[QSGW] GeNbCl8 (space group Cmmm): calculated band-gap energy = 3.71 eV
[r2SCAN] CsKPdC2 (space group P3m1), temperature: 300: lattice contribution to the c-axis thermal conductivity at 300 K from Boltzmann transport theory at the r2SCAN level = 8.17 W/(m K)
[B3LYP] titanium(IV) oxide (space group Pmmn): calculated band-gap energy = 4.90 eV; vs experiment: TiO2 (anatase, I41/amd): band gap = 3.2 eV
[r2SCAN with the gap of HSE06, with independent particles] Cu2MgSiSe4 (space group Pmn21): maximum principal index of refraction at λ = 1310 nm = 2.58
[PBEsol] Mg6Au3Sn (space group P4/mmm): ρ = 7.35 g cm⁻³, ΔE vs. competing phases = 56 meV per atom, total DOS at the Fermi energy = 0.32 per eV per atom
[DD-r2SCANH with spin-orbit coupling] Zn3InPSe3 (space group R3m): calculated band-gap energy = 2.08 eV
[r2SCAN] Pd4Cu2S (space group P4/mmm): hyperbolic bandwidth = 0.00 eV, C*_ab = 6, L* = 82, CIE a* = 2, color coordinate b* = 5, lowest of the three principal plasma energies = 3.58 eV
[r2SCAN+U] K16Na2Ni9O18 (space group I4/mmm): maximum local moment m_max = 1.38 μ_B, magnetization = 0.00 T, energy of the lowest non-ferromagnetic order relative to the ferromagnetic state = -8 meV per magnetic atom
[r2SCAN] GaTiTaO6 (space group P42nm), (110) face: surface energy per unit area = 0.83 J/m^2
[r2SCAN] K3LiTe (space group P-6m2): line resistivity at 8 nm linewidth and 300 K (square cross-section, r2SCAN) = 34.4 μΩ·cm
[r2SCAN+rVV10] Ba7Pt2Bi2 (space group Imm2): ΔE_f = -0.76 eV per atom
[r2SCAN+U] VSi(PO4)2 (space group Pccn): shear modulus = 26 GPa, elastic modulus = 60 GPa
[r2SCAN] La2(SO4)(SeO3)2 (space group C2/c): total magnetic moment per atom = 0.00 μ_B/atom
[r2SCAN] Ti8C4N3 (space group C2/m): shear modulus = 182 GPa, elastic modulus = 439 GPa
[r2SCAN+U] koechlinite (Bi2MoO6): shear modulus = 46 GPa, elastic modulus = 103 GPa
[r2SCAN+rVV10] Si3As4 (space group I-42m), temperature: 300: largest principal value of the r2SCAN BTE lattice thermal conductivity tensor at 300 K = 21.08 W/(m K), direction-averaged phonon thermal conductivity of the isotopically pure crystal at 300 K from the Boltzmann transport equation with r2SCAN = 20.79 W/(m K), r2SCAN BTE 4ph share of heat-carrying phonon scattering at T = 300 K = 7.1 %, phonon mean-free-path at a normalised accumulated thermal conductivity of 0.5 at 300 K (Peierls–Boltzmann equation, r²SCAN) = 85.6 nm, lattice thermal conductivity along the a axis at 300 K from the Boltzmann transport equation with r2SCAN = 21.08 W/(m K), r2SCAN lattice thermal conductivity κ_L in the b direction at 300 K from the phonon Boltzmann equation = 21.08 W/(m K)
[r2SCAN, from the optical spectrum] Li4MgZr15N20 (space group P4/m): ω_p,intra = 4.75 eV
[r2SCAN+DMFT at 600 K with a fixed double counting] Fe3CoAs4 (space group Pm), double counting: fixed, bands: r2scan, kelvin: 600 (remark: with mostly assumed scattering): paramagnetic DMFT electronic thermal conductivity at 600 K = 10.5 W/(m K)
[HSE06] ZrSe2S (space group P21/m): calculated minimum direct band gap = 1.05 eV, calculated band gap with SOC = 0.91 eV
[HSE06, on the structure from r2SCAN+rVV10, of the electrons alone, at long wavelengths] BaBe(CN2)2 (space group Pnma): Δn (HSE06) = 0.401, n_HSE06 = 1.823
[r2SCAN with independent particles and HSE06's gap, at 589 nm] Be4Si11H21 (space group P-1): birefringence Δn at 589 nm for a photon energy below the direct gap = 0.540, refractive index at 589 nm (for photon energies below the direct gap) = 2.09
[HSE06] anhydrous calcium sulfate (space group P21/c): calculated minimum direct band gap = 7.94 eV
[r2SCAN] Hf2IrAl3 (space group Ama2), (131) face: surface energy per unit area = 2.13 J/m^2
[r2SCAN, quasi-harmonic to first order] Be4SiO6 (space group C222): mean linear thermal expansion coefficient at 300 K from r2SCAN = 4.8 ppm/°C, linear thermal expansivity α averaged from 300 K to 1000 K using the r2SCAN meta-GGA = 7.7 ppm/°C, r2SCAN-calculated mean Grüneisen constant at 300 K = 0.90, r2SCAN thermal pressure coefficient at 300 K = 2.51 MPa/K
[r2SCAN] CaLaO2 (space group I41/amd): width of the transparency window above the lowest plasmon = 0.21 eV, hyperbolic bandwidth = 0.00 eV, C*_ab = 74, L* = 74, CIE a* = 24, color coordinate b* = 70
[r2SCAN+rVV10] FeTlAlH6 (space group C2/m), (110) face, NM calculation: valence band maximum below the vacuum level = 4.33 eV
[r2SCAN] MgBeSi (space group F-43m): total magnetic moment per atom = 0.00 μ_B/atom
[HSE06] Sc2Ti2O7 (space group C2/m): ΔE_f = -3.46 eV per atom
[r2SCAN+rVV10] Cs2SbBr6 (space group Fm-3m): ΔE_f = -1.33 eV per atom; vs experiment: Cs2SbBr6 (I41/amd): formation enthalpy = -268.3 kcal/mol (298 K)
[r2SCAN, quasi-harmonic to first order] ZnCo2O4 (space group P4122): mean linear thermal expansion coefficient at 300 K from r2SCAN = 6.4 ppm/°C, linear thermal expansivity α averaged from 300 K to 1000 K using the r2SCAN meta-GGA = 8.1 ppm/°C, r2SCAN-calculated mean Grüneisen constant at 300 K = 1.23, r2SCAN thermal pressure coefficient at 300 K = 3.94 MPa/K
[PBE0] caesium perrhenate (space group P213): calculated band-gap energy = 7.10 eV
[r2SCAN+DMFT at 600 K with a fixed double counting, paramagnetic, with an assumed rate for phonons] FeNiB2 (space group Pmc21), double counting: fixed, bands: r2scan, kelvin: 600: dc resistivity ρ at T = 600 K (DMFT) = 211 μΩ·cm